DFT results

Calculations on tetragonal K₂NiO₂ (space group I4/mmm, #139) ((001) in-plane biaxial strain of -2%) with PET-OMat-S (machine-learned potential) (remark: without LO-TO splitting) yield a maximum zone-center phonon frequency (no LO-TO splitting) of 768 1/cm. With PBEsol, we obtain for orthorhombic ordered Ba₀.₅Sr₀.₅TiO₃ (space group Pmm2, #25) (ε = +2.25% along [100], all other strain components zero) a m_e* of 0.59 m0. With PBE, we obtain for cubic La₂NiO₆Sn (space group Fm3̄m, #225) (at p = 10 GPa) a magnetization M of 0.20 Bohr magnetons per atom. Calculations on monoclinic ordered CdS₀.₁Se₀.₉ (space group Cm, #8) with optB88-vdW yield a m_e* of 0.06 m0. With vdW-DF-C09, we obtain for O₂Ti-II (space group Pbcn, #60) (remark: without LO-TO splitting) a maximum zone-center phonon frequency (no LO-TO splitting) of 815 1/cm. In the lab, O2Ti (rutile, P42/mnm) shows a highest zone-centre phonon of 826 cm⁻¹ (Raman-active B2g mode). Calculations on orthorhombic NiPtTi (space group Imm2, #44) with PBEsol yield an E_form of -0.70 eV per atom. Calculations on a 2D slab of S₂Se₂SnW with PBE yield a mean nearest-neighbour distance of 2.516 Å, a height difference Δz between the highest and lowest atoms of 3.377 Å, a cell length a of 3.330 Å, a cell parameter along the b axis of 6.647 Å and a ⟨d⟩ from the Sn site to its 6 NNs of 2.814 Å. Calculations on w-InN ((0001) in-plane biaxial strain of +0.5%) with PBEsol (remark: without LO-TO splitting) yield a maximum zone-center phonon frequency (no LO-TO splitting) of 557 1/cm. Measurements on InN (F-43m) find a highest zone-centre phonon of 457 cm⁻¹ (film, Raman scattering). With PBEsol, we obtain for cubic MnSe₂ (space group Pa3̄, #205) an E_form of -0.36 eV per atom. Calculations on beta-InSe (space group P63/mmc) with PET-OMat-S+D3(BJ) (machine-learned potential) yield a c44 of 9.28 GPa. With r²SCAN, we obtain for rhombohedral Co₂NiRuSi₈ (space group R3m, #160) (at p = 5 GPa) an atomic volume of 12.8 A^3/atom. With LAK, we obtain for Zn5S4Te (space group I-4m2) (+1.5% biaxial strain in the (001) plane) a m_e* of 0.21 m0. Calculations on 8H-SZn (ε = +1.5% along [0001], all other strain components zero) with Stillinger-Weber (force field) yield an E(ε) − E(0) of 1.440 meV per atom and a uniaxial stress (+ tensile, − compressive) of 1.504 GPa. Calculations on trigonal Hg₆SeTe₅ (space group P3m1, #156) with LDA yield an atomic volume of 32.9 A^3/atom. With PBEsol, we obtain for orthorhombic AlO₃V (space group Pnma, #62) an atomic volume of 8.8 A^3/atom. Calculations on trigonal ordered MgS₀.₈₇₅Se₀.₁₂₅ (space group P3m1, #156) with vdW-DF2 yield a m_e* of 0.25 m0.